Q: What does DFT (PBEsol) give for hexagonal RbICl2 (P63/mmc)?
A: The computed VBM–CBM gap is 2.2 eV.

Q: What does PBE0 give for Lu2VAsO8 (I-4m2)?
A: The computed VBM–CBM gap is 5.8 eV.

Q: What does evGW0@PBEsol give for CuBC4N4 (P-43m) (-1.5% uniaxial strain along [001])?
A: The computed VBM–CBM gap is 5.8 eV.

Task: estimate the DFT (PBEsol) result for tetragonal Al2Te5 (I4/m) (on the lattice of In2Te5).
Answer: computed VBM–CBM gap 1.3 eV

Q: What does hybrid DFT (HSE06) give for monoclinic SnGe3O8 (P2/m)?
A: The computed VBM–CBM gap is 3.3 eV.

Q: What does hybrid DFT (HSE06) give for cubic BaSr3O4 (Pm-3m) (at 6 GPa)?
A: The computed VBM–CBM gap is 3.7 eV.

Q: What does hybrid DFT (HSE06) give for monoclinic CsHS (P21/m) (-0.5% biaxial strain in the (010) plane)?
A: The computed VBM–CBM gap is 4.3 eV.

Task: estimate the HSE12s result for rhombohedral La2Rh3Ni (R-3m).
Answer: computed VBM–CBM gap 0.0 eV

Task: estimate the LAK result for tetragonal PtPdNi2Si2 (P4mm) (-1.6% uniaxial strain along [001]).
Answer: computed VBM–CBM gap 0.0 eV

Q: What does SCAN give for tetragonal LiO (P42/mnm) (at 5 GPa)?
A: The computed VBM–CBM gap is 4.1 eV.
In the lab, LiO (P63/mmc) at ambient pressure shows an optical gap of 3.0 eV (powder, 295 K, UV/Vis diffuse reflectance).

Task: estimate the WC result for orthorhombic YGa2AlN4 (Pmm2).
Answer: computed VBM–CBM gap 1.6 eV

Task: estimate the evGW@r2SCAN result for trigonal Pb2Be2SSe3 (P3m1).
Answer: computed VBM–CBM gap 0.7 eV

Q: What does rVV10 give for monoclinic MoVS4 (P2/m)?
A: The computed VBM–CBM gap is 0.0 eV.

Q: What does PBEsol+DMFT give for Ni9CdIn2 (P-3m1) (on the lattice of Pt9CdIn2)?
A: The computed VBM–CBM gap is 0.0 eV.

Q: What does DFT (r2SCAN) give for tetragonal CaZrPt2Sn (I-4m2)?
A: The computed VBM–CBM gap is 0.0 eV.

Task: estimate the HISS result for tetragonal NaBaAgSnS4 (I-4).
Answer: computed VBM–CBM gap 2.8 eV

Q: What does GW (G₀W₀@HSE06) give for chalcopyrite CuGaS2?
A: The computed VBM–CBM gap is 2.1 eV.
Measurements on it find a band gap of 2.5 eV (77 K, direct, A transition, E parallel c, wavelength derivative reflectivity).

Task: estimate the DD-RSH-CAM result for orthorhombic GaAl4PAs4 (Imm2) (at 6 GPa).
Answer: computed VBM–CBM gap 2.2 eV

Q: What does DFT (PBEsol) give for trigonal V2S3Te (P3m1)?
A: The computed VBM–CBM gap is 0.0 eV.

Task: estimate the DD-RSH-CAM result for monoclinic ScGaAl2N4 (Pm) (-1.5% biaxial strain in the (100) plane, other dimensions held).
Answer: computed VBM–CBM gap 5.0 eV

Q: What does hybrid DFT (HSE06) give for tetragonal TaNbAl (I4mm)?
A: The computed VBM–CBM gap is 0.0 eV.

Task: estimate the hybrid DFT (HSE06) result for WRu2Cu (Pmmm).
Answer: computed VBM–CBM gap 0.0 eV

Task: estimate the DFT (r2SCAN) result for monoclinic BaAgSi2P3 (P21/m) (on the lattice of BaCuSi2P3).
Answer: computed VBM–CBM gap 1.1 eV

Task: estimate the DFT (PBEsol) result for rhombohedral Au2Cu2SnSb (R3m).
Answer: computed VBM–CBM gap 0.0 eV